compound	symmetry	case	functional	remark	result	measured
TiW2AlC2	P6_3/mmc, #194	(0001) biaxial strain, ε = +1.5%	PBEsol	-	electronic density of states near the Fermi level (within about 0.4 eV) 0.423 states/eV per atom; strain energy Es 8.019 meV atom⁻¹; mean in-plane stress σ∥ (positive = tensile) 6.933 GPa	-
KUCuS3	Cmcm	-	AM05	-	electronic density of states near the Fermi level (within about 0.4 eV) 1.010 states/eV per atom; spin polarisation in the vicinity of the Fermi level 97.33 %; maximum site-projected spin moment 1.971 μB	-
Co2Cu2NiAl5	P-1, #2	-	r2SCAN	-	electronic density of states near the Fermi level (within about 0.4 eV) 0.435 states/eV per atom	-
Hf4MoN3	P6_3/mmc, #194	-	PBEsol	-	electronic density of states near the Fermi level (within about 0.4 eV) 0.586 states/eV per atom	-
Fe5PtPdNi	Amm2, #38	-	PBEsol	-	electronic density of states near the Fermi level (within about 0.4 eV) 1.012 states/eV per atom; spin polarisation in the vicinity of the Fermi level -35.96 %; maximum site-projected spin moment 2.668 μB	-
YZnSn	P6_3/mmc, #194	-	HISS	-	electronic density of states near the Fermi level (within about 0.4 eV) 0.131 states/eV per atom	-
Ge3Si2C	P3m1, #156	-	LAK	-	electronic density of states near the Fermi level (within about 0.4 eV) 0.072 states/eV per atom	-
NiPd7B4	Cm	-2.4% uniaxial strain along [001], other dimensions held	PBEsol	-	electronic density of states near the Fermi level (within about 0.4 eV) 0.278 states/eV per atom; strain energy Es 7.658 meV atom⁻¹; stress along the uniaxial loading direction (positive for tension) -8.599 GPa	-
Co6Sn5Al	Cmmm, #65	(010) biaxial strain, ε = +3.6%	HSE06	-	electronic density of states near the Fermi level (within about 0.4 eV) 0.214 states/eV per atom; spin polarisation in the vicinity of the Fermi level 13.72 %; maximum site-projected spin moment 1.229 μB	-
Hf2TiNi4Ge4	Immm, #71	under uniaxial strain of -0.8% in the [010] direction	SG4	-	electronic density of states near the Fermi level (within about 0.4 eV) 0.448 states/eV per atom; strain energy Es 0.674 meV atom⁻¹; stress along the uniaxial loading direction (positive for tension) -1.655 GPa	-
NiPt	P2/m, #10	under uniaxial strain of +2% in the [001] direction	r2SCAN	-	electronic density of states near the Fermi level (within about 0.4 eV) 0.956 states/eV per atom; spin polarisation in the vicinity of the Fermi level -52.82 %; maximum site-projected spin moment 0.935 μB	unstrained Ni0.5Pt0.5 (alloy, Fm-3m): ordered moment = 0.28 μB (for Ni, magnetic diffuse neutron scattering)
Nb3Pd4Si4	Immm	-	LDA	-	electronic density of states near the Fermi level (within about 0.4 eV) 0.589 states/eV per atom	-
Mo2WPt6Cu3	Cmmm, #65	-	MS0	-	electronic density of states near the Fermi level (within about 0.4 eV) 0.514 states/eV per atom	-
Zr2Pt2Se7Te	P3m1, #156	-	rMS-RPBEl	-	electronic density of states near the Fermi level (within about 0.4 eV) 0.198 states/eV per atom	-
Pd3Te8	R-3	at 2 GPa	SCAN	-	electronic density of states near the Fermi level (within about 0.4 eV) 0.492 states/eV per atom	-
Zr6O3N	R32, #155	ordered, space group R32, 50% unlike pairs	PBEsol	-	electronic density of states near the Fermi level (within about 0.4 eV) 0.415 states/eV per atom; energy relative to the R3 ordering 4.323 meV atom⁻¹	-
Si5Te6	C2/m, #12	-	r2SCAN	-	electronic density of states near the Fermi level (within about 0.4 eV) 0.383 states/eV per atom	-
TaWS2Te2	P3m1, #156	(0001)-plane biaxial strain: -3.6%, cell clamped out of plane	OFR2	doubtful: the average over energy may be far from the value at the Fermi level itself, and can even change the other way	electronic density of states near the Fermi level (within about 0.4 eV) 0.506 states/eV per atom	-
Lu6Se5	C2/m	-1.6% biaxial strain in the (001) plane	HSE06	-	electronic density of states near the Fermi level (within about 0.4 eV) 0.448 states/eV per atom	-
ScHf3C2Te2	P-3m1	P-3m1 order with 17% unlike pairs	rMS-RPBEl	-	electronic density of states near the Fermi level (within about 0.4 eV) 0.320 states/eV per atom	-
ZrCrGaC	P3m1, #156	-	PBEsol	-	electronic density of states near the Fermi level (within about 0.4 eV) 0.601 states/eV per atom; spin polarisation in the vicinity of the Fermi level 11.27 %; maximum site-projected spin moment 1.350 μB	-
Y2BiTe	P4/mmm	-	TM	-	electronic density of states near the Fermi level (within about 0.4 eV) 0.408 states/eV per atom	-
Cs2Rh2NiS4	Cmcm, #63	-	PBEsol	-	electronic density of states near the Fermi level (within about 0.4 eV) 0.542 states/eV per atom; spin polarisation in the vicinity of the Fermi level -0.61 %; maximum site-projected spin moment 0.160 μB; energy relative to the Fmmm ordering -6.540 meV atom⁻¹	-
ScTiPbN	P-6m2, #187	-	optB86b-vdW	-	electronic density of states near the Fermi level (within about 0.4 eV) 0.582 states/eV per atom	-
Mg2FePN4	Fmm2	-	PBEsol	-	electronic density of states near the Fermi level (within about 0.4 eV) 0.295 states/eV per atom; maximum site-projected spin moment 3.336 μB	-
MnGeSe4	C2/m, #12	FM	r²SCAN+rVV10	-	electronic density of states near the Fermi level (within about 0.4 eV) 0.292 states/eV per atom; spin polarisation in the vicinity of the Fermi level 15.32 %; maximum site-projected spin moment 3.258 μB	-
Zr3Ti3C2N4	Pmm2	-2.4% uniaxial strain along [010]	PBEsol	-	electronic density of states near the Fermi level (within about 0.4 eV) 0.318 states/eV per atom; strain energy Es 11.08 meV atom⁻¹; stress along the uniaxial loading direction (positive for tension) -13.82 GPa	-
Nb7W5	Cmmm, #65	-	r2SCAN	-	electronic density of states near the Fermi level (within about 0.4 eV) 0.825 states/eV per atom	-
Mg3SnGe5P6	Cm	-	PBEsol	-	electronic density of states near the Fermi level (within about 0.4 eV) 0.245 states/eV per atom	-
InGeTe4	Cmc21	at 1.5 GPa	rev-vdW-DF2	-	electronic density of states near the Fermi level (within about 0.4 eV) 0.518 states/eV per atom	-
MnAuZn6	P4/mmm	spins alternating (110) planes	r2SCAN	-	electronic density of states near the Fermi level (within about 0.4 eV) 0.281 states/eV per atom; maximum site-projected spin moment 3.516 μB	-
Sc4BiSe3	P2/c, #13	-	PBEsol	-	electronic density of states near the Fermi level (within about 0.4 eV) 0.541 states/eV per atom; energy relative to the I4/mmm ordering -29.61 meV atom⁻¹	-